Computed values

1. BN in F4̄3m, #216: DFT-r2SCAN V/N 5.9 Å^3/atom [measured: volume 5.91 Å³/atom (diffraction)]
2. YTaO4 in I41/amd: PET-OMAD-S (machine-learned potential) V/N 14.4 Å^3/atom [measured: YTaO4 (P2/c): volume 12.25 Å³/atom (diffraction)]
3. Ta-Mo compound TaMo in Pm3̄m, #221: DFT-PBE V/N 16.9 Å^3/atom
4. Ti-Cu-Al compound TiCuAl₂ in P4/mmm, #123: MACE-MPA-0 (machine-learned potential) V/N 14.6 Å^3/atom
5. Ir-Rh-Ag compound Ir₂RhAg in P3m1, #156: DFT-PBEsol V/N 14.5 Å^3/atom
6. A15 V3Si in Pm-3n: DFT-r2SCAN V/N 12.8 Å^3/atom [measured: volume 13.30 Å³/atom (diffraction)]
7. rock-salt LaSe in Fm3̄m, #225, +0.5% (001) biaxial strain: PET-OMat-S (machine-learned potential) V/N 28.7 Å^3/atom [measured: unstrained LaSe (Fm-3m): volume 27.82 Å³/atom (diffraction)]
8. cadmium telluride CdTe, uniaxially strained by +2.4% along [110]: PBEsol+D3 V/N 33.0 Å^3/atom [measured: unstrained CdTe (F-43m): volume 34.01 Å³/atom (diffraction)]
9. cubic antiperovskite MgCNi₃: PET-OMat-S (machine-learned potential) V/N 11.1 Å^3/atom
10. rhombohedral KNbO₃ in R3m, #160, uniaxially strained by +0.5% along [0001]: PET-OMAD-S (machine-learned potential) V/N 12.9 Å^3/atom [measured: unstrained KNbO3 (P4mm): volume 12.98 Å³/atom (diffraction)]
11. Mg3ZnO4 in Pm-3m: DFT (LDA) V/N 9.1 Å^3/atom
12. ordered Sn₀.₂₅Si₀.₇₅ in P3m1, #156, -2.4% (0001) biaxial strain: PET-OMat-S (machine-learned potential) V/N 23.0 Å^3/atom
13. tetragonal BaWO₄: PET-OMAD-S (machine-learned potential) V/N 16.5 Å^3/atom
14. anatase (TiO₂), P = 4.5 GPa: PET-OMAD-S (machine-learned potential) V/N 11.0 Å^3/atom [measured: TiO2 (I41/amd) at ambient pressure: volume 11.17 Å³/atom (diffraction)]
15. 3R-CaSi₂ in R3̄m, #166, uniaxially strained by +2.4% along [112̄0]: PET-OMat-S (machine-learned potential) V/N 22.9 Å^3/atom [measured: unstrained CaSi2 (P-3m1): volume 22.25 Å³/atom (diffraction)]
16. lanthanum nickel germanide LaNi₂Ge₂ in I4/mmm, #139: DFT-PBEsol V/N 16.9 Å^3/atom